Computed values

With HSE06+D3, we obtain for orthorhombic AuS2Cl (C222_1, #20) (remark: doubtful: the k-points may have missed a band edge, or a crossing of bands) a calculated band gap of 1.74 eV.

Calculations on orthorhombic CoW5 (Cmmm, #65) (uniaxially strained by -2.25% along [100], zero transverse strain) with PBEsol+DMFT yield a calculated band gap of 0.00 eV.

With optB88-vdW, we obtain for cubic HfOS (P2_13, #198) a calculated band gap of 2.79 eV.

Calculations on C6H14N2 (P21/c) with DD-PBE0 yield a calculated band gap of 7.84 eV.

Calculations on Ba2Hf13O22 (Cmce) with HSE06 yield a calculated band gap of 0.00 eV.

Experiment gives MoFeSr2O6 (I4/mmm) a band gap of 0 eV (a metal, no gap). Calculations on double perovskite MoFeSr2O6 (I4/mmm, #139) with PBEsol+DMFT yield a calculated band gap of 0.00 eV.

With r2SCAN, we obtain for Na3PuO4 (Fmmm) (remark: doubtful) a calculated band gap of 0.00 eV.

In the lab, unstrained Ga5CoLu (P4/mmm) shows a band gap of 0 eV (a metal, no gap). With PBEsol, we obtain for tetragonal Ga5CoLu (P4/mmm, #123) (uniaxial [110] strain of +1.6%) a calculated band gap of 0.00 eV.